Simulation summary

VCu2 [Immm] / WC / electronic density of states near the Fermi level (within about 0.2 eV) 0.757 states/eV per atom / ⟨vF⟩ 2.573 10⁵ m/s
Co2Pd3Pt4 [C2/m] / PBEsol / electronic density of states near the Fermi level (within about 0.2 eV) 1.102 states/eV per atom / spin polarization ratio near the Fermi energy -40.61 % / maximum local spin moment 2.018 μB
Co4Cu3 [I4/mmm], [100] axis strained uniaxially by -1% / HSE06 (remark: doubtful: the cells may be in different spin or electronic states, so their differences needn't come from the stated change) / electronic density of states near the Fermi level (within about 0.2 eV) 0.254 states/eV per atom / spin polarization ratio near the Fermi energy -27.49 % / maximum local spin moment 2.053 μB
Ga2Al6N4Sb3As [Cm] / r2SCAN / electronic density of states near the Fermi level (within about 0.4 eV) 0.228 states/eV per atom
C8H4N2S2 [P21/c], P = 1.5 GPa / HSE06+D3 / average volume per atom 10.9 Å³/atom [observed: C8H4N2S2 (P21/c) at ambient pressure: volume = 11.69 Å³/atom (153 K, diffraction)]
rhombohedral bismuth iron oxide [R3c], sheared by +6.75% between the [1-100] and [0001] axes / r2SCAN / maximum local spin moment 3.949 μB / energy difference ΔE with respect to the unstrained lattice 6.238 meV atom⁻¹ / τ_shear 2.264 GPa [observed: unstrained BiFeO3 (perovskite, R3c): ordered moment = 3.7 μB (for Fe, neutron diffraction)]
FeNi4Zn3 [P4/mmm], biaxial ε∥ = -1%, (001) plane / PBEsol / perpendicular strain ε⊥ along the (001) normal 1.445 %
MnAu2Sn [Fm-3m] / MS2 / magnetic moment per atom 1.07 μB/atom
Ca2MoO4 [I4/mmm] / RPA@r²SCAN / formation energy -2.62 eV/atom
Na2SiMoN4 [I-4], (001) biaxial strain, ε∥ = +4.5%, ε⊥ = 0 / HSE06 / me* 1.18 m_e
ordered Ga0.5Al0.5N [Cm], biaxial ε∥ = +0.75%, (100) plane / HSE06@PBE / computed direct band gap 4.129 eV
ZrTa2Ti3Sn3 [Amm2], lattice parameters set to Hf2ZrTi3Sn3 values / optB88-vdW / computed E_gap 0.00 eV
Sn5SSe3Te [I4mm] / mBEEF / computed E_gap 0.26 eV
InGeP [P63mc], biaxial ε∥ = -3%, (11-20) plane / PBEsol / cell length a 3.610 Å / c 10.59 Å / density ρ 5.881 g cm⁻³ / average nearest-neighbor distance ⟨dNN⟩ 2.565 Å / minimum first-shell coordination distance d_min of In 2.827 Å / maximum distance from In to its first-shell neighbors 3.120 Å
ScCuO3 [Pbcm], lattice parameters set to YCuO3 values / r2SCAN / average nearest-neighbor distance ⟨dNN⟩ 1.921 Å / ⟨d⟩ from the Sc site to its 8 NNs 2.355 Å
Zr4CuNi [I422] / r2SCAN / elastic constant C33 138.5 GPa / elastic constant C44 21.83 GPa / Voigt-Reuss-Hill Poisson ratio ν_VRH 0.435 / aggregate compressional wave velocity VP 4.386 km s⁻¹ / transverse sound velocity vt of the polycrystalline aggregate 1.486 km s⁻¹ / Debye temperature from elastic wave velocities 189.8 K
CoPt3 [Pm-3m] / AM05 / formation energy -0.06 eV/atom
CuMoO4-III [P-1], +2% biaxial strain in the (001) plane / MACE-MPA-0 (machine-learned potential) / energy difference ΔE with respect to the unstrained lattice 3.887 meV atom⁻¹ / avg. in-plane stress (+ = tension) 2.531 GPa
MnTiSb2 [P-3m1], uud state / MS-B86bl / computed E_gap 0.00 eV
ordered Ga0.625Al0.375As [Cm] / r2SCAN / minimum first-shell coordination distance d_min of As 2.449 Å / maximum distance from As to its first-shell neighbors 2.468 Å
Mg3IrO6 [R-3], biaxial ε∥ = -1%, (0001) plane / MACE-MPA-0 (machine-learned potential) / average volume per atom 11.1 Å³/atom
Y2SnC [P63/mmc] / LDA (VWN) / electronic density of states near the Fermi level (within about 0.2 eV) 0.387 states/eV per atom
HfSn2Se3S3 [R3] / rev-vdW-DF2 / formation energy -0.73 eV/atom
MgTi2O4 [Cmcm], biaxial ε∥ = +1.5%, (001) plane / r2SCAN / maximum distance from Mg to its first-shell neighbors 2.222 Å / perpendicular strain ε⊥ along the (001) normal -1.010 %
CuMoF6 [R-3] / PBEsol / average volume per atom 13.1 Å³/atom
Ta9Ir [C2/m] / r2SCAN / minimum first-shell coordination distance d_min of Ta 2.798 Å / maximum distance from Ta to its first-shell neighbors 3.304 Å
CrFe2Te4 [C2/m] / MACE-MPA-0 (machine-learned potential) / G_VRH 29.77 GPa / Hill Young's modulus EH 72.28 GPa / Voigt-Reuss-Hill Poisson ratio ν_VRH 0.214 / aggregate compressional wave velocity VP 3.361 km s⁻¹ / transverse sound velocity vt of the polycrystalline aggregate 2.027 km s⁻¹ / Debye temperature from elastic wave velocities 237.9 K
Al2TiO5 (dialuminium titanium pentaoxide) [Pnnm], biaxial ε∥ = +1%, (010) plane / HSE06 / computed direct band gap 5.612 eV / energy difference ΔE with respect to the unstrained lattice 1.931 meV atom⁻¹ / avg. in-plane stress (+ = tension) 2.870 GPa
YNiAl4Sn2 [R-3m] / PBEsol / elastic constant C33 126.5 GPa / elastic constant C44 47.68 GPa / Voigt-Reuss-Hill Poisson ratio ν_VRH 0.276 / aggregate compressional wave velocity VP 5.238 km s⁻¹ / transverse sound velocity vt of the polycrystalline aggregate 2.915 km s⁻¹ / Debye temperature from elastic wave velocities 352.4 K
MoMnAs [P4/nmm] / r2SCAN / computed E_gap 0.00 eV
PdAuIn2 [P-3m1] / MACE-MPA-0 (machine-learned potential) (remark: without LO-TO splitting) / top zone-centre optical mode 159 cm^-1
CsCrTe2 [R3m], P = 1.5 GPa / MGGAC / maximum local spin moment 3.271 μB